* SrZrPt2 (P4/mmm), (110) surface, 4.8 Å film: PBEsol work function 3.0 eV
* Ta2NbWC4 (P4mm), (110) facet, 4.4 Å thick film: r²SCAN+SOC work function 3.5 eV
* AgZnTe2 (I-42d), (110) facet, 6.6 Å thick film: PBEsol work function 5.5 eV
* beta-MoB, (100) facet, 9.4 Å thick film: PBEsol work function 4.5 eV
* Pt5Cu4 (I4/mmm), (110) facet, 11.4 Å thick film: PBEsol work function 5.5 eV
* ordered HfAs0.5P0.5 (P63/mmc), (11-20) facet, 9.2 Å thick film: r2SCAN work function 3.9 eV
* monoclinic VTe2 (C2/m), freestanding sheet, thickness of 2 layers: HSE03 (remark: doubtful) work function 5.1 eV; vs lab value: VTe2 (P-3m1): work function = 4.7 eV (film, 1 layer, (001) face, 300 K, synchrotron photoemission)
* Ti2InS (R3m), (11-20) facet, 5.0 Å thick film: HSE06 work function 3.7 eV
* ordered ScTe0.5S0.5 (P63/mmc), (11-20) facet, 3.8 Å thick film: PBEsol work function 3.9 eV
* MnCo3Ga2 (Cmmm), (010) facet, 5.9 Å thick film: HSE06 (remark: doubtful) work function 4.6 eV
* Ag4SbSe4 (C2/m), (110) facet, 14.7 Å thick film: rMS-RPBEl work function 5.1 eV
* IrAl3 (P63/mmc), (0001) facet, 7.7 Å thick film: r2SCAN work function 3.5 eV
* Ni5SiSe2, freestanding sheet: r²SCAN+rVV10 work function 4.8 eV
* BaMgAgGa (R3m), (11-20) facet, 7.0 Å thick film: HSE03+SOC work function 3.4 eV
* Au2AgCuIn (R3m), (11-20) facet, 4.5 Å thick film: r2SCAN work function 4.6 eV
* Mg2RuIn (P63/mmc), (0001) facet, 12.5 Å thick film: rev-vdW-DF2 work function 3.5 eV
* Ru5Pt (P-6m2), (11-20) facet, 8.1 Å thick film: PBEsol work function 4.7 eV
* Cr3Si4 (I4/mmm), (110) surface, 6.4 Å film: r2SCAN work function 4.5 eV
* Au5Ag4Al (P4/mmm), (110) facet, 8.3 Å thick film: v2-sregTM work function 4.6 eV
* CaRuSn, (100)-oriented slab, slab thickness of about 9 Å, indexed in the ordered cell, Ca atoms nearest the surface replaced with Sr: EV93 work function 2.8 eV
* Pd5NiGeSi2 (Amm2), (010) facet, 22.5 Å thick film: r2SCAN work function 4.6 eV
* PtIn4 (P4/nbm), (101) facet, 4.3 Å thick film: r2SCAN work function 4.1 eV
* CoFe2Se4 (C2/m), (010) facet, 8.7 Å thick film: r2SCAN (remark: doubtful) work function 5.0 eV
* ordered InAs0.2Sb0.8 (R-3m), (11-20) facet, 6.3 Å thick film: HSE12s work function 4.1 eV
* YAgAl4Ge2 (R-3m), (11-20) facet, 10.5 Å thick film: HISS work function 4.4 eV
* TaWCr2 (Fm-3m), (110) surface, 8.6 Å film: MGGAC work function 4.9 eV
* Ni8Al (I4/mmm), (001) surface, 3.5 Å film: PBEsol work function 5.0 eV
* TaWN (P31m), (10-10) facet, 18.0 Å thick film: PBEsol work function 4.3 eV
* TaWMoSi6 (I4mm), (110) facet, 6.8 Å thick film: r2SCAN work function 4.2 eV
* TiNbNi (Ima2), (010) facet, 6.1 Å thick film: PBEsol work function 3.6 eV
* HfRuSi (Pnma), (100) facet, 15.9 Å thick film: r2SCAN work function 4.7 eV
* Sc5MnCu4 (P4/mmm), (110) surface, 4.5 Å film: HSE06 work function 3.4 eV